Computed values

Task: estimate the OFR2 result for PtPd3Te4Se4 (Cm).
Answer: near-Fermi-level density of states (DOS, window half-width ≈ 0.4 eV) 0.421 states/eV per atom

Task: estimate the DFT-r2SCAN result for Hf substituting for Ti (site 2 of 2) in TiSiC2 (R3m) (1 in 8).
Answer: a 3.197 Å, lattice constant c 32.16 Å, average bond length at the dopant site (4 nearest neighbors) 2.116 Å and change in cell volume per atom 1.315 %

Task: estimate the BEEF-vdW result for the (010) surface plane of Sc4NS (C2/m) (film thickness 8.4 Å).
Answer: near-Fermi-level density of states (DOS, window half-width ≈ 0.2 eV) 1.048 states/eV per atom

Q: What does DFT-PBEsol give for the point defect As_S (site 1 of 6) in ordered Cd0.125Zn0.875S0.75Se0.25 (Cm) (1/12 substitution) (remark: doubtful)?
A: The total spin magnetic moment of the cell is 0.333 μB and the maximum local spin moment is 0.095 μB.

Task: estimate the rev-vdW-DF2 result for the point defect Ge_Pd (q = 0) (site 1 of 5) in Pd12Ag3Ge (P4/mmm) (32-atom simulation cell).
Answer: near-Fermi-level density of states (DOS, window half-width ≈ 0.4 eV) 0.812 states/eV per atom

Q: What does DFT-r2SCAN give for the (010) surface of Cu2SnTe3 (Imm2) (12.9 Å film)?
A: The mean nearest-neighbour (NN) spacing is 2.574 Å, the slab thickness between the outermost nuclei is 11.33 Å and the closest atom–atom distance is 2.517 Å.

Task: estimate the DFT-HSE06 result for ordered Sc0.4Ga0.2Al0.4N (R-3m).
Answer: calculated largest spacing between adjacent energy levels near the Fermi level 2.361 eV and calculated E_LUMO − E_HOMO 2.361 eV

Q: What does HSEsol give for the point defect Si_P in a sheet of GeP (1/18 substitution)?
A: The calculated largest spacing between adjacent energy levels near the Fermi level is 0.896 eV, the calculated E_LUMO − E_HOMO is 0.896 eV, the total spin magnetic moment of the cell is 1 μB and the maximum local spin moment is 0.218 μB.

Experimentally, CdSe (P63mc) has a volume of 28.05 Å³/atom (diffraction).
Q: What does DFT (LDA) give for hexagonal CdSe?
A: The volume per atom is 27.0 Å3/atom.

Q: What does LDA (VWN) give for CsCl-type NpTe?
A: The near-Fermi-level density of states (DOS, window half-width ≈ 0.4 eV) is 3.111 states/eV per atom, the electron spin polarization in an energy window around EF is 85.12 % and the maximum local spin moment is 3.999 μB.

Task: estimate the DFT-HSE06 result for Sr3Sn2GeF18 (Immm).
Answer: enthalpy of formation -3.21 eV atom⁻¹

Q: What does HSE12 give for ullmannite-type IrSbSe?
A: The calculated Eg^dir is 2.337 eV.

Task: estimate the DFT-r2SCAN result for Mn4Co8Zn3In (Pm-3m).
Answer: net magnetic moment μ 1.46 μB per atom

Q: What does AM05 give for the point defect Sn_Pb in MgPbF6 (R-3) (1/4 substitution) (remark: doubtful: it includes the strain energy of another functional's geometry)?
A: The substitution energy is -3.04 eV.

Task: estimate the DFT-HSE06 result for the point defect Ca_i (q = 0) in CaMgCu (P31m) (27-atom simulation cell).
Answer: near-Fermi-level density of states (DOS, window half-width ≈ 0.4 eV) 0.483 states/eV per atom

Q: What does HSEsol give for La2Sc2BiSb (I4mm)?
A: The volume per atom is 28.4 Å3/atom.